formula & symmetry & method & theoretical band gap E$_{g}$ [eV] & measured \\
\hline
calcium platinum phosphide (Ca$_{2}$Pt$_{4}$P$_{3}$) & I$\bar{4}$m2 & r2SCAN & 0.00 & - \\
niobium tungsten selenide (Nb$_{3}$WSe$_{8}$) & Cm & HSE06 & 0.00 & - \\
Sr$_{6}$SbAs$_{2}$P & P2$_{1}$/c & HSE06 & 1.46 & - \\
francium actinium silver chloride (Fr$_{2}$AcAgCl$_{6}$) & Fm$\bar{3}$m & HSE06 & 4.68 & - \\
BaSrAuSb & F-43m & r2SCAN+rVV10 & 0.84 & - \\
cerium yttrium gallium bromide (CeYGa$_{2}$Br$_{2}$) & P3m1 & HSE06 & 0.00 & - \\
LaWN3 & Ama2 & r2SCAN & 1.67 & LaWN3 (R3c): band gap 1.2 eV (powder) \\
magnesium nickel boride (MgNi$_{12}$B$_{5}$) & Immm & r2SCAN & 0.00 & - \\